First-principles data

LDA gives paraelectric NbLiO3 (remark: doubtful) a m_e* of 0.57 m₀.
GGA-PBE gives Al2AsSb (P-4m2, #115) a m_e* of 0.14 m₀.
rev-vdW-DF2 predicts that RuWP2Br2 (P-6m2, #187) has a near-Fermi-level density of states (DOS, window half-width ≈ 0.2 eV) of 1.205 states/eV per atom.
SCAN predicts that Sb3AgSn (Cm, #8) has a calculated band gap E_g of 0.00 eV.
GGA-PBEsol predicts that ZnMgO2 (Pmn21, #31) (-0.5% biaxial strain in the (001) plane) has an ε_s of 7.3.
SevenNet-0 (machine-learned potential) predicts that SnIn5Li6 (P3m1, #156) (remark: without LO-TO splitting) has a top zone-centre optical mode of 249 cm⁻¹.
GGA-PBEsol gives rock-salt NaCl (Fm-3m) (+3% uniaxial strain along [111], other dimensions held) an E_strain of 1.802 meV atom⁻¹ and a σ (uniaxial, tension positive) of 1.242 GPa.
GGA-PBEsol gives InPdLi2 (F-43m, #216) an average volume per atom of 15.7 Å³/atom.
SevenNet-l3i5 (machine-learned potential) predicts that TiNb3Ru4 (Cmmm) has a bulk modulus K of 241 GPa.
SevenNet-l3i5+D3(BJ) (machine-learned potential) predicts that Ti2BiNaO6 (P4mm, #99) has a formation energy per atom of -2.48 eV atom⁻¹.
GGA-PBEsol predicts that rock-salt SiC (+1% biaxial strain in the (001) plane) has a near-Fermi-level density of states (DOS, window half-width ≈ 0.2 eV) of 0.147 states/eV per atom, an E_strain of 2.045 meV atom⁻¹, an average in-plane stress (tensile positive) of 4.064 GPa and an average Fermi velocity of 5.104 10⁵ m/s.
PET-OMAD-S (machine-learned potential) predicts that SiO2 (I4/mmm, #139) (-2% uniaxial strain along [100]) has an average volume per atom of 17.5 Å³/atom. In the lab, unstrained SiO2 (P3221) shows a volume of 12.55 Å³/atom (diffraction).
GFN1-xTB (tight binding) predicts that Ge3Si (P-6m2, #187) (+2% uniaxial strain along [0001]) has an E_strain of 3.333 meV atom⁻¹ and a σ (uniaxial, tension positive) of 2.234 GPa.
GGA-PBEsol gives AlGa3P4 (P3m1, #156) (+1% uniaxial strain along [0001]) an ε_s of 12.0.
PET-OMAD-S (machine-learned potential) predicts that NbTaZrN3 (Imm2, #44) (+1.2% biaxial strain in the (001) plane) has an E_strain of 4.431 meV atom⁻¹ and an average in-plane stress (tensile positive) of 5.221 GPa.
HSE06@PBE gives ZnS (P63mc, #186) (started as P63mc (form 1)) a calculated band gap E_g of 3.32 eV. When ZnS (phase not stated) is measured, the band gap is 3.8 eV (n-type).